DFT results

ordered In<sub>0.5</sub>Al<sub>0.5</sub>N (P3m1) (at p = 4.5 GPa) was studied in DFT-PBE, where its calculated band gap E<sub>g</sub> equals 1.0 eV. Experimentally, In0.5Al0.5N (alloy, wurtzite, P63mc) has an optical gap of 2.56 eV (film, sputtered on sapphire, degenerate n-type 10^20-10^21 cm-3, Burstein-Moss shifted).

Within r²SCAN+D3(BJ), ordered Hg<sub>0.5</sub>Zn<sub>0.5</sub>S (P-3m1) is found to have an electron band mass of 0.12 mₑ.

ordered Ta<sub>0.5</sub>Nb<sub>0.5</sub>Fe<sub>2</sub>In (R-3m) was studied in MACE-MPA-0 (machine-learned potential), where its volume per atom equals 15 Å^3/atom.

GaAl2As3 (Imm2) (+3% biaxial strain in the (001) plane, other dimensions held) was studied in rev-vdW-DF2, where its electron band mass equals 0.06 mₑ.

Within DFT (LDA), Mg<sub>2</sub>ZnO<sub>3</sub> (P-6m2) is found to have a hole effective mass m<sub>h</sub>* harmonically averaged over directions of 1.629 mₑ.

Within PET-OMAD-S (machine-learned potential), GaHg (P213) (-2% uniaxial strain along [001]) (remark: doubtful) is found to have an E<sub>strained</sub> − E<sub>unstrained</sub> of -5.911 meV/atom and a uniaxial stress (tension positive) of 1.160 GPa.

Te-I ([1-100]–[11-20] shear strain: +2.25%) was studied in PBEsol+D3(BJ), where its E<sub>strained</sub> − E<sub>unstrained</sub> equals 1.376 meV/atom and its stress in shear equals 0.652 GPa.

Within DFT-PBEsol, HfSiO<sub>4</sub> (P-6m2) (ε<sub>biax</sub> = -3% in the (0001) plane) is found to have a volume per atom of 22 Å^3/atom. In the lab, unstrained HfSiO4 (I41/amd) shows a volume of 10.73 Å³/atom (diffraction).

LiScHfZrO<sub>6</sub> (I-4) was studied in SevenNet-l3i5 (machine-learned potential), where its volume per atom equals 13 Å^3/atom.

HfZr2SiO8 (Cmm2) was studied in PBE+U, where its electron band mass equals 0.97 mₑ.

InGaZnO<sub>4</sub> (R3m) (+2.4% uniaxial strain parallel to [11-20]) was studied in PET-MAD-S 1.6+D3(BJ) (machine-learned potential), where its volume per atom equals 12 Å^3/atom.

A sheet of Sn2SSe was studied in SCAN, where its calculated smallest direct gap equals 1.389 eV.

AlB2-type HfB<sub>2</sub> (P6/mmm) was studied in DFT-PBE, where its c<sub>33</sub> equals 453.9 GPa, its c<sub>44</sub> equals 261.2 GPa, its Drude ħω_p (rms average over x, y and z) equals 4.723 eV, its unscreened plasma energy in the basal plane equals 4.784 eV, its ω<sub>p</sub> ∥ c equals 4.597 eV and its ρ<sub>0λ</sub> averaged over transport directions equals 21.52 10⁻¹⁶ Ω m².

KO3Br (R3m) was studied in DFT-PBEsol, where its frequency of the lowest Γ-point optical mode (negative values denote imaginary frequencies) equals 96.31 cm⁻¹, its mean electronic dielectric constant ε<sub>∞</sub> equals 3.056, its directionally averaged long-wavelength refractive index equals 1.748 and its linear birefringence (e-ray index minus o-ray index) equals -0.145. In the lab, KO3Br (R3m) shows a refractive index of 1.68 (rhombohedral, single crystal, at 589 nm, in the basal plane).

ordered In<sub>0.25</sub>Ga<sub>0.75</sub>P<sub>0.75</sub>Sb<sub>0.25</sub> (Pmm2) (-2.4% uniaxial strain parallel to [100]) was studied in GFN1-xTB (tight binding), where its volume per atom equals 24 Å^3/atom.

ordered Mg<sub>0.25</sub>Cd<sub>0.5</sub>Zn<sub>0.25</sub>O (P3m1) (ε<sub>biax</sub> = -2.4% in the (10-10) plane) was studied in DFT-PBE, where its volume per atom equals 14 Å^3/atom.

AgCuSn (I4/mmm) (+2% uniaxial strain along [110]) was studied in PET-MAD-S 1.6 (machine-learned potential), where its E<sub>strained</sub> − E<sub>unstrained</sub> equals 1.124 meV/atom and its uniaxial stress (tension positive) equals 0.999 GPa.

Within DFT-PBEsol, TiWO<sub>5</sub> (Pmc2<sub>1</sub>) is found to have a heat of formation of -2.4 eV per atom.

Within DFT-PBEsol, NbVO<sub>5</sub> (Cm) is found to have an electron band mass of 1.28 mₑ.

Within PET-OMat-S (machine-learned potential), an ultrathin sheet of As<sub>2</sub>SeTe<sub>2</sub> is found to have a frequency of the lowest Γ-point optical mode (negative values denote imaginary frequencies) of 40.25 cm⁻¹.

Within DFT-PBE, VFeNiSi (I-4m2) (at p = 16 GPa) is found to have a dilatation ΔV/V of -6.395 %.

Cs<sub>2</sub>LiGaBr<sub>6</sub> (P4/mmm) was studied in SevenNet-l3i5 (machine-learned potential), where its frequency of the lowest Γ-point optical mode (negative values denote imaginary frequencies) equals -97.40 cm⁻¹.

Within DFT-r2SCAN, ZrNbRu2Si2 (Pm) is found to have a shortest Si–neighbor distance in the first coordination shell of 2.416 Å and a first-shell Si bond distance (max.) of 2.782 Å.

Within DFT-r2SCAN, LuOs<sub>2</sub>Si<sub>2</sub> (I4/mmm) (ε<sub>biax</sub> = -3% in the (100) plane) is found to have an electronic DOS in a window of about ±0.2 eV centered on the Fermi energy of 0.466 states/eV per atom, an E<sub>strained</sub> − E<sub>unstrained</sub> of 32.48 meV/atom and a mean in-plane stress σ<sub>∥</sub> (positive = tensile) of -10.98 GPa.